Experiment gives KNO3 (Pnma) a formation enthalpy of -494.5 kJ/mol, or -1.025 eV/atom (298.15 K, National Bureau of Standards evaluation of thermochemical measurements). We ran r2SCAN on nitrate of potash (KNO3) (#194) and found that its formation energy is -1.03 eV per atom.

We ran vdW-DF-cx on AsP (#62) and found that its formation energy is 0.06 eV per atom.

When In2Te2S (#9) is calculated with r2SCAN+rVV10, the formation energy is -0.50 eV per atom.

We ran PBE on RhCd2 (#123) and found that its formation energy is -0.16 eV per atom.

When LiNbN2 (#194) is calculated with r2SCAN, the formation energy is -1.07 eV per atom.

We ran r2SCAN+rVV10 on CsRh2As2 (I4/mmm) and found that its formation energy is -0.72 eV per atom.

When ZrNiAl (#189) is calculated with LDA, the formation energy is -0.68 eV per atom.

We ran r2SCAN+rVV10 on Os2Ge3 (Pbcn) and found that its formation energy is -0.07 eV per atom.

We ran r2SCAN+rVV10 on (BrCl)2(BrF3) (P1) and found that its formation energy is -0.51 eV per atom.

We ran r2SCAN+rVV10 on BaAg4Te3 (P4/mmm) and found that its formation energy is -0.56 eV per atom.

When CdTe (F-43m) is measured, the formation enthalpy is -92.47 kJ/mol. When cadmium(II) telluride (CdTe) is calculated with r2SCAN, the formation energy is -0.57 eV per atom.

Experiment gives CuGa2O4 (Fd-3m) a formation enthalpy of -1228 kJ/mol, or -1.8182 eV/atom (298 K). When copper(II) gallate (CuGa2O4) (#2) is calculated with r2SCAN, the formation energy is -1.55 eV per atom.